Computed values

With SevenNet-l3i5 (machine-learned potential), we obtain for Ba₂ZrPbO₆ (No. 87) (remark: doubtful: the cell is unstable against strain in DFT) an elastic constant C11 of 213.9 GPa, an elastic constant C12 of 78.56 GPa, an elastic constant C13 of 92.61 GPa, an elastic constant C33 of 229.1 GPa and an elastic constant C44 of -37.82 GPa.

With GGA-PBE, we obtain for FeB-type titanium monosilicide (No. 62) (remark: doubtful: it includes the strain energy of another functional's geometry) an energy of formation of -0.8 eV per atom. When it is measured, the formation enthalpy is -39.2 kcal/mol (298 K).

With PET-OMat-S (machine-learned potential), we obtain for InGaPAs (No. 156) (uniaxially strained by -3% along [0001], zero transverse strain) an energy relative to the unstrained cell of 9.234 meV/atom and a uniaxial stress, positive in tension of -4.028 GPa.

Calculations on BaSnHf2O6 (Pmm2) with GGA-PBE yield a volume of 15 Å³ per atom.

With GGA-PBE, we obtain for chalcopyrite AgAlSe2 (I-42d) a volume of 25 Å³ per atom. When it is measured, the volume is 23.83 Å³/atom (diffraction).

With PET-OMat-S (machine-learned potential), we obtain for SnSi₃Ge₄ (No. 25) (ε_biax = +2% in the (001) plane) a volume of 24 Å³ per atom.

With GGA-PBE, we obtain for aphthitalite (K₃NaS₂O₈) (at a pressure of 10 GPa) a volume of 13 Å³ per atom. Experiment gives K3NaS2O8 (P-3m1) at ambient pressure a volume of 14.59 Å³/atom (diffraction).

Calculations on WO2 (Fm-3m) (at 6 GPa) with MACE-MPA-0 (machine-learned potential) (remark: without LO-TO splitting) yield a top optical phonon of 342 cm⁻¹.